Simulation summary

Within MS2, 3R-WS2 (space group R3m) (-2.4% biaxial strain in the (0001) plane) is found to have an effective mass of electrons of 0.46 m_e.
SnTiCa2O6 (space group Pmm2, orthorhombic) (at 8 GPa) was studied in DFT (PBE) (remark: doubtful), where its effective mass of electrons equals 1.25 m_e.
As measured, Ga2O3 (alpha (corundum, rhombohedral), R-3c) has an electron mass of 0.316 m_e (film, along c, infrared ellipsometry). Within DFT (PBEsol), alpha-Ga2O3 (space group R-3c) (-0.75% uniaxial strain along [1-100]) is found to have an effective mass of electrons of 0.23 m_e.
Ga3P2As (space group Imm2, orthorhombic) (+2.4% uniaxial strain along [001]) was studied in PBEsol+SOC, where its effective mass of electrons equals 0.06 m_e.
Experiment gives unstrained SiC (6H, P63mc) an electron mass of 0.69 m_e. Within DFT (PBE), 14H-carborundum (+1.5% biaxial strain in the (10-10) plane, other dimensions held) is found to have an effective mass of electrons of 0.47 m_e.
Within vdW-DF-cx, SnTiPb2O6 (space group Pmm2, orthorhombic) (+1.5% biaxial strain in the (010) plane) is found to have an effective mass of electrons of 0.64 m_e.
Within r2SCAN+rVV10, GeBi3SbTe7 (space group P3m1, trigonal) is found to have an effective mass of electrons of 0.17 m_e.
Within DFT-LDA, ordered Sn0.75Ge0.25O2 (space group C2/m, monoclinic) (+4.5% biaxial strain in the (010) plane) is found to have an effective mass of electrons of 0.15 m_e.
Within DFT (PBE), SnZrHfO6 (space group P3m1, trigonal) (at 10 GPa) is found to have an effective mass of electrons of 0.77 m_e.
Ti2YKO6 (space group P4/mmm, tetragonal) (on the lattice of KYHf2O6) was studied in r2SCAN meta-GGA (remark: doubtful), where its effective mass of electrons equals 0.72 m_e.
YLuO3 (space group P3m1, trigonal) was studied in AM05, where its effective mass of electrons equals 0.46 m_e.
Within PBE+D3(BJ), bismuth selenide chloride (space group Pnma, orthorhombic) is found to have an effective mass of electrons of 0.34 m_e.
LaH2F (space group P6/mmm, hexagonal) was studied in r2SCAN meta-GGA, where its effective mass of electrons equals 1.63 m_e.
Within DFT (PBE), a nanosheet of BiSb3S6 is found to have an effective mass of electrons of 0.54 m_e.
Within DFT (PBE), Ga3AlO6 (space group Cm) is found to have an effective mass of electrons of 0.26 m_e.
Within optB88-vdW, ordered PbS0.375Se0.625 (space group Pm, monoclinic) (-1.6% biaxial strain in the (001) plane) (remark: doubtful) is found to have an effective mass of electrons of 0.19 m_e.
MoTiNa2O6 (space group Pmm2, orthorhombic) was studied in DFT (PBE) (remark: doubtful), where its effective mass of electrons equals 0.68 m_e.
Within DFT (PBEsol), BaSrZr2O6 (space group Amm2) (+3.6% biaxial strain in the (001) plane) (remark: doubtful: the cell may not be fully relaxed) is found to have an effective mass of electrons of 0.50 m_e.
LiSrLaZr3O9 (space group P3m1) was studied in DFT (PBEsol), where its effective mass of electrons equals 1.06 m_e.
Within DFT-LDA, silver aluminium oxide (space group R3m, rhombohedral) (at 1.5 GPa) is found to have an effective mass of electrons of 0.36 m_e.
ZrSi2O6 (space group C222, orthorhombic) (at 6 GPa) was studied in DFT-LDA, where its effective mass of electrons equals 0.57 m_e.
CuAu-ordered Ga0.5Al0.5As was studied in DFT-LDA (remark: doubtful), where its effective mass of electrons equals 0.14 m_e.
Within DFT (PBE), ordered Mg0.5Zn0.5S0.25Te0.75 (space group Pm, monoclinic) is found to have an effective mass of electrons of 0.15 m_e.
Within DFT (PBEsol), Zr2TiPb3O9 (space group Cmmm, orthorhombic) is found to have an effective mass of electrons of 0.53 m_e.